Computed values

compound, symmetry, system, functional, theoretical band gap Eg [eV], experiment
rhombohedral indium gallium phosphide (In₃GaP₄), "R3m, rhombohedral", +3% uniaxial strain parallel to [0001], PBEsol, 0.3, "In0.75Ga0.25P (P63mc): band gap = 1.6 eV (nanostructure, 10 K, photoluminescence assigned to band-to-band emission)"
tetragonal strontium lead titanium oxide (SrPbTi₂O₆), "P4/mmm, tetragonal", -, PBE, 1.9, Pb0.5Sr0.5TiO3 (alloy): optical gap = 3.55 eV (film)